DFT results

formula, symmetry, case, functional, remark, result, expt.
MgZnGa(010) surface, "C2/m, #12", 8.5 Å thin film, PBEsol, -, surface formation energy 0.92 J/m2, -
MgCd4Hg3S8, "P3m1, #156", "neutral vacancy on the Cd sublattice (site 2 of 4), supercell of 48 atoms", r2SCAN, "doubtful: the moment doesn't fit the electron count, so bands are partly filled on this k-mesh", total magnetic moment per cell 1.552 μB; max. atomic spin moment m_s 0.234 μB, -
silver(I) tellurite (Ag2TeO3), "P21/c, #14", "(001) face, 10.8 Å thin film", PBEsol, -, E_vac − E_CBM 3.60 eV, -
Sr2Ir2CuSi3, "Amm2, #38", -, PBEsol, -, volume per atom 18.5 Å^3/atom, -
CsLaTe2(11-20) surface, "R-3m, #166", 7.0 Å thin film, r2SCAN, -, surface formation energy 0.47 J/m2, -
CdZn2Se2Te, "Cm, #8", "S incorporated on the Se sublattice (next to 4 Zn), 1/12 substitution", DSH+SOC, -, theoretical max. energy gap near E_F 2.101 eV; theoretical E_LUMO − E_HOMO 2.101 eV, -
Cs2AsBr5, "I4mm, #107", "K incorporated on the Cs sublattice, 1/8 substitution", HSE06, -, theoretical max. energy gap near E_F 3.516 eV; theoretical E_LUMO − E_HOMO 3.516 eV, -
LaCuGa3(100) surface, "I4mm, #107", 6.4 Å thin film, r2SCAN, -, theoretical bandgap 0.00 eV, "bulk LaCuGa3 (I4mm): band gap = 0 eV (a metal, no gap)"
In3Al2Ga2P2As5, "Cm, #8", -, MACE-MPA-0 (machine-learned potential), -, polycrystalline shear modulus in the Voigt-Reuss-Hill approximation 28.43 GPa; polycrystalline Young's modulus (Hill) 74.48 GPa; Γ-point frequency of the computational cell's topmost phonon branch 407.9 cm^-1; alloy formation enthalpy from the Cm parent compounds In3Al4P2As5 and In3Ga4P2As5 0.344 meV atom⁻¹; Poisson's ratio (Hill) 0.310; Vickers hardness (empirical model) 4.292 GPa, -
Ti2FeCoSb2, "I-42d, #122", -, PBEsol, -, DOS within ~0.4 eV of E_F 0.982 states/eV per atom; spin polarisation in the vicinity of the Fermi level -26.77 %; max. atomic spin moment m_s 0.815 μB, -
Ge2SeTe, "R3m, #160", -, SCAN, -, theoretical minimum direct band gap 0.595 eV, -
Sr2BiNbO6, "R3, #146", "neutral native O interstitial, vs. pure elements, 30 atoms/cell", LDA, doubtful: it includes the strain energy of another functional's geometry, ΔE_f -0.02 eV, -
K2PbCr2O8, R-3m, "neutral Cr vacancy, 26-atom cell, from the pure elements", r2SCAN, doubtful, ΔE_f 11.19 eV, -
MnFeCo2As2, "Pmc21, #26", -, rMS-RPBEl, -, net spin moment 1.15 μB per atom, -
ScHfSb, "P4/nmm, #129", "Ge incorporated on the Sb sublattice, 1/8 substitution", PBEsol, -, DOS within ~0.4 eV of E_F 0.788 states/eV per atom, -
MnPdAl2(110) surface, "P4/mmm, #123", 4.0 Å thin film, optB86b-vdW+SOC, -, net spin moment 0.76 μB per atom, -
MgTlF3, Pm-3m, -, r2SCAN, -, theoretical max. energy gap near E_F 4.650 eV; theoretical E_LUMO − E_HOMO 4.650 eV, -
calcium metal (Ca), -, "slab cut parallel to the (0001) plane, ≈13 Å thick, Ca → La substitution at the outermost Ca sites", PBEsol, -, average nearest-neighbor distance 3.740 Å; thickness d from the bottommost to the topmost atom 9.245 Å; distance from a substituent to the closest unsubstituted atom of the slab 3.740 Å, -
Mg3ZnMo4O16, "C2, #5", -, PBEsol, doubtful, harmonic mean of the directional hole effective masses 2.364 m0, -
SiGe3O8, "Cc, #9", -, PBEsol, -, alloy formation enthalpy from the C2/c parent compounds SiO2 and GeO2 7.544 meV atom⁻¹, -
SrMg2Y, "P4/mmm, #123", -, HSE06, doubtful: it includes the strain energy of another functional's geometry, formation enthalpy -0.07 eV/atom, -
YRhAu2, "I4/mmm, #139", "neutral Au antisite on the Rh site, vs. pure elements, 36 atoms/cell", PET-OMat-S (machine-learned potential), -, ΔE_f -0.32 eV, -
SrZn2Al5, Immm, -, r2SCAN, -, formation enthalpy -0.18 eV/atom, -
Cs4Cl3Br(100) surface, "I4/mmm, #139", 10.5 Å thin film, revTPSS, -, E_vac − E_CBM 0.89 eV, -